First-principles data

HfZr3O8 (space group P-4m2) | vdW-DF-cx | theoretical smallest direct gap: 4.045 eV
AlAs, +1.5% [111] uniaxial strain | GW (G₀W₀@PBE) | theoretical smallest direct gap: 2.805 eV; vs lab value: unstrained AlAs (zinc blende, F-43m): smallest direct gap 3.03 eV (300 K)
CdBe5S3Te3 (space group P3m1) | LDA (remark: doubtful: the gap is so narrow that the bands may be crossed or inverted) | theoretical smallest direct gap: 0.049 eV
TiC3O8 (space group C2/m) | PBEsol | theoretical smallest direct gap: 0.162 eV
In2Al3BN6 (space group Cm), in the unit cell of Ga2Al3BN6 | PBE0 | theoretical smallest direct gap: 4.268 eV
titanite (CaTiSiO5) (space group C2/c), +4.5% (100) biaxial strain | PBE0 | theoretical smallest direct gap: 5.229 eV
ordered BaSn0.5Ge0.5F4 (space group P4mm) | LDA | theoretical smallest direct gap: 3.468 eV
rock-salt YN (space group Fm-3m), +0.8% [110] uniaxial strain | B3LYP | theoretical smallest direct gap: 2.062 eV; vs lab value: unstrained YN (Fm-3m): smallest direct gap 1.45 eV (powder, optical absorption edge)